At the r2SCAN meta-GGA level, CsBeNiF6 in Imma, #74 shows a maximum local spin moment of 2.180 Bohr magnetons. At the GGA-PBE level, double perovskite Ba2NiMoO6 in Fm-3m, #225 (4.5 GPa) shows a maximum local spin moment of 1.578 Bohr magnetons. When Ba2NiMoO6 (Fm-3m) at ambient pressure is measured, the ordered moment is 2.04 μB (for Ni, neutron powder diffraction). At the GGA-PBE level, CoZnO2 in Cm, #8 shows a maximum local spin moment of 2.539 Bohr magnetons. At the DFT-LDA level, MnPS3 in C2/m, #12 shows a maximum local spin moment of 3.993 Bohr magnetons. In experiments on MnPS3 (C2/m), the ordered moment is 4.43 μB (monoclinic layered, antiferromagnetic, for Mn, neutron powder diffraction).